Computed values

CoTi$_8$Zn$_3$ (space group No. 123) was studied in AM05, where its N(E) within ~0.4 eV of E$_F$ equals 0.886 states/eV per atom and its maximum spin magnetic moment on a single atom equals 0.010 Bohr magnetons.
BCW$_4$ (space group No. 13) ((100) biaxial strain, ε = -0.75%) was studied in r²SCAN, where its lattice parameter along the a axis equals 4.755 Å, its unit-cell parameter b equals 6.077 Å, its unit cell dimension c equals 5.255 Å, its theoretical density equals 16.58 g/cm^3, its average nearest-neighbor distance ⟨d$_{NN}$⟩ equals 2.117 Å and its shortest bond length from W to its first coordination sphere equals 2.100 Å.
Within BEEF-vdW, CoNbRu (space group No. 194) is found to have an elastic stiffness c33 of 414.8 GPa, an elastic stiffness c44 of 68.88 GPa, a ν (Hill average) of 0.317, a longitudinal acoustic velocity (polycrystalline average) of 6.081 km/s, a transverse sound velocity v$_t$ of the polycrystalline aggregate of 3.150 km/s and a Debye temperature derived from elastic moduli of 435.9 K.
Within revTPSS, AgBa$_2$O$_6$Sb (space group No. 87) (ε_[001] = +2.4%, uniaxial) (remark: doubtful) is found to have an orientationally averaged effective hole mass (harmonic average) of 2.116 m_e.
calcium pyroniobate (space group No. 12) was studied in MACE-MPA-0 (machine-learned potential), where its volume per atom equals 16.7 Å³/atom. Experimentally, Ca2Nb2O7 (Pna21) has a volume of 12.72 Å³/atom (diffraction).
Ga$_2$GeIr$_4$SiSr$_4$ (space group No. 107) was studied in PET-OMat-S (machine-learned potential), where its volume per atom equals 23.8 Å³/atom.
wurtzite-stannite copper zinc germanium sulfide (space group No. 31) was studied in HSE06, where its calculated direct gap E$_g$,dir equals 1.912 eV and its orientationally averaged effective hole mass (harmonic average) equals 0.589 m_e. Measurements on Cu2ZnGeS4 (Pmn21) find a smallest direct gap of 2.38 eV (300 K, electrolyte electroreflectance).
Within PBEsol, ordered Zr$_{0.5}$Ti$_{0.5}$O$_2$ (space group No. 109) (at 3 gigapascals) (remark: without LO-TO splitting) is found to have an ω$_{max}$(Γ) of 803 cm⁻¹. As measured, Zr0.5Ti0.5O2 (alloy, Pbcn) at ambient pressure has a highest zone-centre phonon of 799 cm⁻¹ (Raman spectroscopy).